{"formula": "LuAlO3", "sg": "C2/m, #12", "case": "at a pressure of 6 GPa", "xc": "PBE", "volume [Å3/atom]": 11}
{"formula": "B20 RuSi", "xc": "r²SCAN", "volume [Å3/atom]": 13}
{"formula": "YGa3Al2N6", "sg": "P3m1, #156", "xc": "PBEsol", "volume [Å3/atom]": 12}
{"formula": "6H-SiC", "sg": "P63mc, #186", "case": "initial space group P63mc", "xc": "LDA", "volume [Å3/atom]": 10, "observed": "volume 10.36 Å³/atom (6-layer polytype, diffraction)"}
{"formula": "Cd3Cu3P4", "sg": "P-42m, #111", "case": "at a pressure of 4 GPa", "xc": "LDA", "volume [Å3/atom]": 17}
{"formula": "Hf2ZrS6", "sg": "C2/m, #12", "case": "-1% (001) biaxial strain", "xc": "PET-OMAD-S+D3(BJ) (machine-learned potential)", "volume [Å3/atom]": 20}
{"formula": "ScCoBC", "sg": "P4mm, #99", "xc": "MACE-MPA-0 (machine-learned potential)", "volume [Å3/atom]": 11}
{"formula": "Zn3Hg3S3TeSe2", "sg": "P31m, #157", "xc": "Stillinger-Weber (force field)", "volume [Å3/atom]": 25}
{"formula": "Hf4CN2", "sg": "Cmme, #67", "case": "-1.6% (001) biaxial strain", "xc": "PBEsol", "volume [Å3/atom]": 13}
{"formula": "BaEuTi2O6", "sg": "I-42m, #121", "xc": "LDA", "volume [Å3/atom]": 12}
{"formula": "NbWS2Se2", "sg": "P-6m2, #187", "case": "-1% (0001) biaxial strain", "xc": "optB88-vdW", "volume [Å3/atom]": 20}
{"formula": "AlGaAs2", "sg": "Cm, #8", "xc": "GFN1-xTB (tight binding)", "volume [Å3/atom]": 23}
{"formula": "Co2PtRuSi4", "sg": "Pm, #6", "xc": "PET-OMat-S (machine-learned potential)", "volume [Å3/atom]": 13}
{"formula": "Cu4SbAs", "sg": "P4mm", "case": "+2% uniaxial strain along [100]", "xc": "PBEsol", "volume [Å3/atom]": 15}
{"formula": "perovskite KZnF3", "sg": "Pm-3m, #221", "xc": "PBE+D3", "volume [Å3/atom]": 14, "observed": "volume 13.29 Å³/atom (diffraction)"}
{"formula": "Ag2PbO2", "sg": "C2/c, #15", "xc": "revPBE", "volume [Å3/atom]": 20, "observed": "volume 17.34 Å³/atom (diffraction)"}